crystal	space group	experiment	theory	remark	result
Ba3NiTa2O9 (barium nickel tantalate)	P-3m1, no. 164	-	DFT (LDA)	of the electrons alone, at long wavelengths	refractive index 2.41; birefringence 0.00120
cubic cadmium sulphide	F-43m, no. 216	a = 5.82 Å (zincblende, 300 K)	DFT (r2SCAN)	-	lattice constant a 5.878 Å
Th2S3 (thorium sesquisulfide)	Pnma, no. 62	a = 10.99, b = 3.96, c = 10.85 Å (diffraction, on the paper's own axes)	rVV10	-	lattice constant a 10.974 Å; lattice constant b 3.963 Å; lattice constant c 11.076 Å
hcp Cd	P63/mmc	C33 50.85 GPa (single crystal, 300 K), C44 20.3 GPa (single crystal, 298 K, adiabatic), C66 37.4 GPa (hcp, single crystal, 298 K)	B3LYP	-	elastic constant C33 30.4 GPa; elastic constant C44 11.4 GPa; elastic constant C66 16.0 GPa
PbFCl-type barium chloride fluoride	-	-	B3LYP	-	calculated least direct gap 7.24 eV
tetragonal CsO2	I4/mmm	-	HSEsol	-	calculated band gap 2.09 eV
AlB2-type uranium diboride	-	volume 11.28 Å³/atom (diffraction)	HSE06+D3	-	volume 10.6 Å³ per atom
C15 NdPt2	-	volume 18.98 Å³/atom (diffraction)	vdW-DF-cx	-	volume 19.1 Å³ per atom
TiCl4	P21/c	-	BEEF-vdW	-	lattice constant a 10.175 Å; lattice constant b 6.759 Å; lattice constant c 10.184 Å; cell angle β 102.04 degrees
rhombohedral Bi2Te3	R-3m	highest zone-centre phonon 138.7 cm⁻¹ (rhombohedral tetradymite-type, single crystal, 15 K, polarized Raman)	revPBE	it relaxed far from the starting structure; without LO-TO splitting	top optical phonon 138 cm⁻¹
chalcopyrite lithium indium telluride	-	-	PBE0	-	volume 33.1 Å³ per atom
1T-vanadium dichloride	-	-	hybrid DFT (HSE06)	-	volume 25.4 Å³ per atom
Re2Al	I4/mmm, no. 139	a = 2.98, c = 9.58 Å (powder)	r2SCAN+D4	-	lattice constant a 2.979 Å; lattice constant c 9.537 Å
2H-molybdenum diselenide	-	C33 54.9 GPa (femtosecond pump-probe), C44 17.75 GPa (Raman spectroscopy), C66 71 GPa (single crystal, micro-Brillouin light scattering)	PBE+U	-	elastic constant C33 1.8 GPa; elastic constant C44 0.8 GPa; elastic constant C66 50.9 GPa
Hf3Ge2	P4/mbm, no. 127	-	r2SCAN, corrected for spin-orbit coupling	-	energy of formation -0.76 eV per atom
face-centered cubic strontium	-	bulk modulus 11.6 GPa (300 K)	revTPSS	-	bulk modulus 11 GPa